Calculated properties

orthorhombic CaCs2ICl3 [Immm] by r2SCAN (remark: doubtful) -> hole mass (harmonic mean over directions) 1.804 m_e
solid hydrogen peroxide (HO) by LDA -> volume 6 Å³/atom [measured: volume = 8.24 Å³/atom (diffraction)]
trigonal InGeCrF6 [P3], [11-20] axis strained uniaxially by +0.75% by r2SCAN+rVV10 -> lowest optical phonon at the zone centre (negative if imaginary) 56.71 cm⁻¹
rhombohedral PbLa2SrO6 [R-3] by r2SCAN -> formation energy -2.7 eV/atom
orthorhombic ZnCuCa [Imma] by HSE06 -> formation energy -0.1 eV/atom
monoclinic ordered Hf0.5Ti0.5O2 [P2/c] by HLE16 -> calculated smallest direct gap 2.745 eV
triclinic Ta3Sn2SbO12 [P1] by r2SCAN -> electron effective mass 0.89 m_e
rhombohedral CsHSe [R3m] by mTASK -> electron effective mass 0.79 m_e
tetragonal NiZrTi2 [P4/mmm] by r2SCAN+rVV10 -> volume 16 Å³/atom
orthorhombic Ag2Ti [Cmmm] by PBEsol (remark: doubtful) -> largest spin moment on one atom 1.147 μB
TiVWCo [Imm2] by HSEsol -> density of states within about 0.4 eV of the Fermi level 0.398 states/eV per atom
Sc2S3 [C2/m] by r2SCAN-L (remark: doubtful: it includes the strain energy of another functional's geometry) -> formation energy -2.1 eV/atom [measured: Sc2S3 (Fddd): formation enthalpy = -1171.5 kJ/mol, or -2.4284 eV/atom (298 K)]
trigonal InB2AsSb2 [P3m1] by r2SCAN+SOC -> density of states within about 0.2 eV of the Fermi level 0.254 states/eV per atom
WVS3Se [P3m1] by r2SCAN+rVV10 -> volume 18 Å³/atom
Li2MgGeSe2S2 [C2] by r2SCAN+SOC -> volume 23 Å³/atom
CsAuZnTe2 [Cmme] by r2SCAN -> static dielectric constant 11
Ag3Al5 [Fmm2] by HISS (remark: doubtful) -> density of states within about 0.2 eV of the Fermi level 0.265 states/eV per atom
SrAuSn3 [I4mm] by rSCAN -> density of states within about 0.2 eV of the Fermi level 0.265 states/eV per atom
monoclinic BiPb2K4Sb3 [Cm] by PET-MAD-S 1.6 (machine-learned potential) -> bulk modulus 13 GPa
rhombohedral Fe3VZr2 [R-3m], at 16 gigapascals by OFR2 -> volume 13 Å³/atom
monoclinic Cr3VZr4Ge4 [C2/m] by r2SCAN (remark: doubtful) -> lattice constant a 5.364 Å, lattice constant b 14.42 Å, lattice constant c 5.362 Å, β of the conventional cell 90.79 °
B2PSb [R3m] by LDA -> volume 15 Å³/atom
tetragonal SnBeLi2Se4 [I-4] by TM -> formation energy -0.9 eV/atom
tetragonal AlTi2HfB [P4/mmm] by MS-B86bl -> density of states within about 0.2 eV of the Fermi level 0.559 states/eV per atom
tetragonal RhAl [I41/amd] by SG4 -> density of states within about 0.2 eV of the Fermi level 0.820 states/eV per atom, mean Fermi velocity 3.975 10⁵ m/s, Drude plasma energy (mean over directions) 5.460 eV, Drude plasma energy (in the basal plane) 5.814 eV, Drude plasma energy (along c) 4.674 eV, resistivity times mean free path, ρλ (mean over directions) 7.755 10⁻¹⁶ Ω m²
monoclinic H4NiO2Br2 [C2/m] by AM05+U+SOC -> magnetic moment 0.2 μB/atom
tetragonal LiAlS2 (lithium aluminum disulfide) [P-4m2] by PET-OMAD-S (machine-learned potential) -> formation energy -1.3 eV/atom
Cs2Al2As2S [C2/m], at 8 GPa by rMS-RPBEl -> volume 25 Å³/atom
tetragonal AlZr2Ti [I4/mmm] by PBEsol -> volume 19 Å³/atom
orthorhombic Al2GaN3 [Imm2], +2% biaxial strain in (001), no Poisson relaxation by DD-r2SCANH -> calculated band gap 4.9 eV [measured: Al2GaN3 (alloy, P63mc): band gap = 4.87 eV (film, optical transmittance and reflectance)]
tetragonal Ni5TiP [P4/mmm] by PBEsol -> bulk modulus 212 GPa
rhombohedral Cd3Hg2S3Te2 [R3m] by PET-OMat-S (machine-learned potential) -> shear modulus (Hill average) 13.14 GPa, Young's modulus (Hill average) 35.73 GPa, elastic constant C11 64.41 GPa, elastic constant C12 31.37 GPa, elastic constant C13 29.55 GPa, elastic constant C33 72.62 GPa